1. CoTeO4 (space group I41md): r2SCAN+U volume per atom 11.2 Å^3/atom
2. LiSiBO4 (space group #82): DFT-r2SCAN net magnetization 0.00 μB/atom
3. Ni3Mo2N4 (space group R-3m): DFT-r2SCAN (remark: the magnetic order is undecided) largest atom-resolved magnetic moment 0.37 μB, saturation magnetic polarisation Js 0.13 T, magnitude of the spin polarisation P at the Fermi energy 68 %, energy by which FM order is favored over the best competing order 0.0 meV per magnetic atom
4. β-vanadium pentoxide (space group #11): r2SCAN+U+rVV10 volume per atom 11.1 Å^3/atom; vs lab value: V2O5 (Pmmn): volume = 12.65 Å³/atom (diffraction)
5. silver antimony telluride (AgSbTe2) (space group #164): r2SCAN+rVV10 computed Eg (direct) 0.28 eV
6. BaPtTe2 (space group #127): DFT-r2SCAN net magnetization 0.00 μB/atom
7. Y3Fe7Os2 (space group #166): DFT-r2SCAN volume per atom 16.3 Å^3/atom
8. BaMnSc2S5 (space group #63): DFT-r2SCAN enthalpy of formation -1.98 eV/atom
9. SrCaNd2Co4 (space group #6): DFT-r2SCAN enthalpy of formation 0.04 eV/atom
10. BaPbLa2Ni2Ru2O12 (space group #146): DFT-r2SCAN enthalpy of formation -2.07 eV/atom
11. SnGe7P16 (space group Pm): DFT-r2SCAN ρ 3.38 g cm⁻³, cohesive energy per atom 3.53 eV/atom
12. Sc(IO3)(SeO4) (space group P1): DFT-r2SCAN ρ 3.67 g cm⁻³, cohesive energy per atom 4.13 eV/atom
13. CoNb4SiTe4 (space group #72): r2SCAN+rVV10 enthalpy of formation -0.57 eV/atom
14. CrZn3P4 (space group P-1): r2SCAN+rVV10 computed band gap Eg 0.00 eV
15. Na2ZnBe2O4 (space group #8): DFT-r2SCAN volume per atom 12.2 Å^3/atom
16. Zr2PON (space group #164): r2SCAN+rVV10 volume per atom 14.5 Å^3/atom
17. BaNi2SiO6 (space group #11): r2SCAN+U ρ 4.82 g cm⁻³, formation energy with respect to competing phases 58 meV per atom
18. Ag2SnTe3 (space group #71): r2SCAN+rVV10 enthalpy of formation -0.13 eV/atom
19. Ba3Ti2O7 (space group #42): DFT-r2SCAN volume per atom 14.4 Å^3/atom
20. Ba2Fe3CdAs4 (space group P4/nmm): DFT-PBEsol ρ 7.05 g cm⁻³, formation energy with respect to competing phases 48 meV per atom, density of states at the Fermi level 0.38 per eV per atom
21. SrZr2VN5 (space group Cmc21): DFT-r2SCAN enthalpy of formation -1.32 eV/atom
22. tricopper antimonide (Cu3Sb) (space group #225), nonmagnetic calculation: r2SCAN+rVV10 volume per atom 14.5 Å^3/atom
23. K2ScIO6 (space group #225): DFT-r2SCAN ρ 4.52 g cm⁻³, formation energy with respect to competing phases -41 meV per atom, cohesive energy per atom 4.23 eV/atom
24. TaGa2Ge2 (space group #62): DFT-r2SCAN ρ 8.56 g cm⁻³, formation energy with respect to competing phases 73 meV per atom, cohesive energy per atom 4.36 eV/atom, density of states at the Fermi level 0.15 per eV per atom
25. CsMg(BF4)3 (space group #148): DFT-HSE06 computed Eg (direct) 10.40 eV
26. VCrMn4Co6B6 (space group #38): r2SCAN+DMFT at 600 K with a fixed double counting, paramagnetic paramagnetic DMFT band gap 0.0 eV, instantaneous on-site magnetic moment m_inst (DMFT) 2.56 μB
27. Ag2Ir2O5 (space group #1): DFT-r2SCAN volume per atom 12.2 Å^3/atom
28. barium sulfate (BaSO4) (space group #132), (102) face: DFT-r2SCAN E_vac − E_VBM 6.62 eV
29. Co3Bi (space group #2): r2SCAN+rVV10 largest atom-resolved magnetic moment 1.96 μB, magnitude of the spin polarisation P at the Fermi energy 50 %
30. CoBeB (space group #9): DFT-r2SCAN K0 246 GPa
31. SrTiCu (space group #139): PET-OMat, harmonic, on a structure that the potential relaxed and DFT didn't wavenumber of the lowest-lying q = 0 optical phonon computed with an ML potential (negative for an unstable mode) 19 cm⁻¹, maximum phonon frequency at Γ from a machine-learned interatomic potential (no NAC) 294 cm⁻¹, lowest phonon frequency at cell-doubling wavevectors from a machine-learning potential (negative if imaginary) 7 cm⁻¹, MLIP minimum phonon frequency ω_min (negative if imaginary, otherwise 0) 0 cm⁻¹, maximum phonon frequency (machine-learning potential) 294 cm⁻¹, average phonon frequency from a machine-learning interatomic potential 140 cm⁻¹
32. Li8TiP4 (space group #105): DFT-r2SCAN r2SCAN electronic dielectric constant 6.97